Simulation summary

Q: What does r²SCAN give for triclinic Li$_4$Fe$_5$MoO$_{10}$ in P1?
A: The site magnetic moment (max.) is 3.69 μB and the magnetisation μ$_{0M}$ is 0.00 T.

Task: estimate the GGA-PBE result for rhombohedral Hf$_2$WB$_6$ in R-3m.
Answer: E$_f$ -0.70 eV atom⁻¹

Q: What does r²SCAN give for trigonal Er$_2$O$_2$Se in P-3m1?
A: The mean atomic volume is 16.7 Å³ per atom.
As measured, it has a volume of 16.79 Å³/atom (diffraction).

Task: estimate the r²SCAN result for monoclinic Cs$_3$PO$_3$S in P2$_1$/m.
Answer: density 4.26 g/cm³, energy above the convex hull of competing phases -40 meV per atom and cohesive energy 4.22 eV atom⁻¹

Q: What does r2SCAN+rVV10 give for cubic V$_6$NiGa in Pm-3?
A: The mean atomic volume is 12.8 Å³ per atom.

Q: What does HSEsol give for tetragonal Cs$_2$HgPdI$_6$ in I4/mmm?
A: The calculated E$_{gap}$ is 1.76 eV.

Q: What does HSE give for spinel Co$_2$TiO$_4$ in Fd-3m?
A: The E$_f$ is -2.23 eV atom⁻¹.
When it is measured, the formation enthalpy is -1447 kJ/mol (298 K).

Q: What does r²SCAN give for rhombohedral Co$_2$Mn$_3$O$_8$ in R3m?
A: The site magnetic moment (max.) is 2.39 μB, the magnetisation μ$_{0M}$ is 0.44 T, the magnitude of the spin polarisation P at the Fermi energy is 98 % and the ferromagnetic stabilization energy relative to the lowest competing magnetic order is -46 meV per magnetic atom.

Task: estimate the GGA-PBE result for orthorhombic BPO$_4$ in C222$_1$.
Answer: E$_f$ -2.26 eV atom⁻¹

Task: estimate the GGA-PBE result for Gd6SiSb2 in P-62m.
Answer: calculated E$_{gap}$ 0.00 eV

Task: estimate the r2SCAN+rVV10 result for trigonal KNaSeF$_6$ in P312.
Answer: B$_0$ 26 GPa

Task: estimate the r²SCAN result for BaSr2Cl6 in I4/mmm.
Answer: B$_0$ 36 GPa

Q: What does r²SCAN give for LiMn4N4 in I4/m?
A: The mean atomic volume is 10.4 Å³ per atom.

Q: What does GGA-PBE give for monoclinic NiTi$_2$S$_4$ in C2/m?
A: The shear modulus of elasticity is 54 GPa and the Young's modulus is 135 GPa.

Task: estimate the r²SCAN result for CeNiGe in P63/mmc.
Answer: density 7.84 g/cm³, energy above the convex hull of competing phases -37 meV per atom and cohesive energy 4.92 eV atom⁻¹

Q: What does GGA-PBE give for rhombohedral BeWN$_2$ in R3m?
A: The mean atomic volume is 9.0 Å³ per atom.

Task: estimate the r2SCAN+rVV10 result for hexagonal GdTh$_2$OsSb$_2$ in P6$_3$/mmc.
Answer: E$_f$ -0.72 eV atom⁻¹

Q: What does r2SCAN+rVV10 give for Rb2ZrO3 in P-62m?
A: The E$_f$ is -2.57 eV atom⁻¹.

Task: estimate the r²SCAN result for tetragonal Ac$_2$O$_2$Te in I4/mmm.
Answer: magnetic moment per atom 0.00 μB per atom

Q: What does HSE give for orthorhombic Ba$_2$Lu$_2$O$_5$ in Pbam?
A: The calculated smallest direct gap is 4.54 eV, the density is 7.54 g/cm³ and the energy above the convex hull of competing phases is 31 meV per atom.

Task: estimate the r2SCAN+U result for monoclinic FeAlTa$_2$O$_8$ in P2/m.
Answer: calculated smallest direct gap 2.16 eV

Task: estimate the r2SCAN+D4 result for La(OH)3·H2O in P21.
Answer: calculated E$_{gap}$ 4.95 eV

Task: estimate the HSE result for orthorhombic Ag$_2$GeS$_3$ in Cmc2$_1$.
Answer: calculated E$_{gap}$ 1.64 eV
Experimentally, it has an optical gap of 2.04 eV (extrapolated as for an indirect gap, at an unstated temperature, by diffuse reflectance, on a polycrystalline sample).

Task: estimate the r²SCAN result for LiCu5Si2 in Pmm2.
Answer: magnetic moment per atom 0.00 μB per atom